Simulation summary

With DFT-r2SCAN, we obtain for Ba3CaRh4Ge4H4 [P4/mmm] a V/N of 19.8 Å^3/atom.

With DFT-r2SCAN, we obtain for the Ti-Nb compound TiNb4 [I4/m] an enthalpy of formation of 0.02 eV per atom.

Calculations on the cadmium manganese oxide Cd3MnO4 [Pm-3m] with r2SCAN+U yield an elastic shear modulus of 55 GPa and a modulus of elasticity of 148 GPa.

With DFT-r2SCAN, we obtain for the gadolinium bismuth iron oxide GdBiFe2O6 [R3] a bulk modulus B of 136 GPa.

With DFT-r2SCAN, we obtain for a (111)-oriented surface of Ni-Cu-Al compound NiCuAl2 [Fm-3m] (no spin) a work function of 4.25 eV.

Calculations on the Ni-Pd compound Ni2Pd3 [C2/m] with DFT-r2SCAN yield a magnetic moment per atom of 0.55 μ_B/atom.

Calculations on the palladium gallium vanadium oxide Pd2GaVO4 [R-3m] with DFT-r2SCAN yield a highest magnetic moment on any atom of 1.33 μB, a magnetic polarization J of 0.00 T, an absolute DOS spin polarization at EF of 0.00 % and an energy advantage of parallel spin alignment over the best alternative arrangement of -63 meV per magnetic atom.

With DFT-r2SCAN, we obtain for rock-salt CaO a V/N of 13.8 Å^3/atom. Experimentally, it has a volume of 13.92 Å³/atom (300 K, diffraction).

With r2SCAN+DMFT at 600 K with no U on the anions and a fixed double counting, we obtain for Co3Mn3Ge2Te4 [P-6m2] (double counting: fixed, bands: r2scan, kelvin: 600, wavelength: 5000) a band gap in the paramagnetic state (DMFT optics) of 0.0 eV, a DMFT-calculated reflectivity R at λ = 5000 nm of 75 %, a DMFT absorption coefficient at 5000 nm of 19.2 per μm, a DMFT optical spectral weight below 0.5 eV relative to band theory of 66 %, an α_sol (flat surface, DMFT) of 53 % and a visible light transmittance of a 10 nm metal film (DMFT) of 35 %.

With DFT-HSE06, we obtain for Rb3As4OBr2Cl4F7 [P1] (remark: without LO-TO splitting) a maximum zone-center phonon frequency (no LO-TO splitting) of 796 1/cm.

Calculations on MgZr2N3 [Immm] with r2SCAN+rVV10, from the optical spectrum yield an intraband plasma frequency of 5.10 eV.

With r2SCAN+rVV10, we obtain for the barium palladium antimonide Ba4PdSb2 [I-42d] a bulk modulus B of 29 GPa.